Calculated properties

formula, symmetry, case, theory, remark, result, experiment
Ga8SbAs7, P-4m2, well-separated dopants, PBE+D3(BJ), doubtful: it includes the strain energy of another functional's geometry, interaction energy of the pair (negative for attraction) 0.027 eV, -
Si6GeCSn4, Pm, -, rSCAN, doubtful, density of states within about 0.4 eV of the Fermi level 0.165 states/eV per atom, -
MgCdTe2 (magnesium cadmium telluride), P3m1, -, DFT-PBEsol, -, computed widest gap near the Fermi level 1.284 eV; computed gap between filled and empty levels 1.284 eV, -
Pt2Se3S, -, atomically thin sheet, DFT-PBEsol, doubtful: the cell and its end members may not have kept one structure, energy of mixing from PtS2 and PtSe2 as such sheets 6.463 meV/atom, -
bronze-phase titania, -, -, SevenNet-0 (machine-learned potential), -, volume 12.2 Å³ per atom, TiO2 (P42/mnm): volume = 10.38 Å³/atom (diffraction)
wurtzite magnesium telluride, P63mc, "(10-10) surface, 8.0-Å-thick slab", r2SCAN+D3(BJ), -, ionization energy 6.12 eV, -
Al3As2Sb, P3m1, "(11-20) surface, 6.3-Å-thick slab", HSE06@PBE, -, ionization energy 5.50 eV, -
Bi2Sb2SeTe5, -, atomically thin sheet, r2SCAN+rVV10, -, computed widest gap near the Fermi level 0.909 eV; computed gap between filled and empty levels 0.909 eV, -